Crystal	Symmetry	System	Method	Remark	Average volume per atom [Å3/atom]	lab value
cubic antiperovskite Ca3GeO	-	-	LDA	-	19.7	volume 21.14 Å³/atom (diffraction)
AgInGa4S4Se4	P-42m	-	HSE06	-	24.5	-
monoclinic Ir2RhTe3S6	C2/m	-	HISS	-	20.9	-
rhombohedral Zn3In	R-3m	-	GAM	doubtful: it relaxed to a cell whose proportions differ from the given one's by over 8%	18.9	-
tetragonal CaAu2O4	I41/a	-	HISS+SOC	-	12.9	volume 12.86 Å³/atom (diffraction)
MnCaSe2	R-3m	-	PBEsol	not the ground state	22.1	-
orthorhombic Hf2ZrN	Cmmm	+1.2% uniaxial strain parallel to [010]	rMS-RPBEl	-	17.7	-
tetragonal MgVGe	P4/nmm	at 4 GPa	HSE12s+SOC	-	15.9	-
Pb2Cl5F	I4mm	-	PBEsol	-	34.3	-
SrCu2O2	I41/amd	-1.6% uniaxial strain along [110]	r2SCAN	-	14.5	-
rhombohedral Mo2Cr3Fe	R-3m	at 8 GPa	PET-OMat-S (machine-learned potential)	-	12.4	-
rhombohedral MgCdPd3Si	R3m	-	r2SCAN	-	16.2	-